Computed values

orthorhombic-I zirconia (Pbca, orthorhombic) | r2SCAN | ρ 6.04 g/cc | energy relative to competing phases 13 meV per atom | atomization energy per atom 7.52 eV atom⁻¹ [lab value: ZrO2 (P21/c): cohesive energy = 7.59 eV per atom (atomization enthalpy at 298 K, from measured heats, thermochemical cycle); ZrO2 (monoclinic, P21/c): density = 5.83 g/cm³]
Co2Ge3SbO12 (Cmm2) | r2SCAN+U | formation energy -1.56 eV atom⁻¹
RbNb3Mo2O14 (R-3m) | DD-r2SCANH with spin-orbit coupling | theoretical band gap Eg 4.68 eV
GaMo₅ (P3̄m1, trigonal), (112̄0) facet | the study of adsorption in HSE06 (starting from r2SCAN's structures) | H adsorption energy (HSE06) -1.03 eV | N adsorption energy (HSE06) -2.48 eV | HSE06 adsorption energy difference ΔE_H* − ΔE_N* 1.44 eV
SnRu (P2₁3, cubic) | r2SCAN | K0 168 GPa
BaZr4NbRu2Bi (P4/nmm) | r2SCAN | modulus of elasticity in shear 34 GPa | Young's modulus E 84 GPa
CaIrO₃ (calcium iridate) (P2₁/m, monoclinic) | r2SCAN | volume 11.4 Å³ per atom [lab value: CaIrO3 (Cmcm): volume = 11.29 Å³/atom (2 K, diffraction)]
Mn3Fe10Au3N14 (R-3m) | r2SCAN | net magnetization 0.00 μB/atom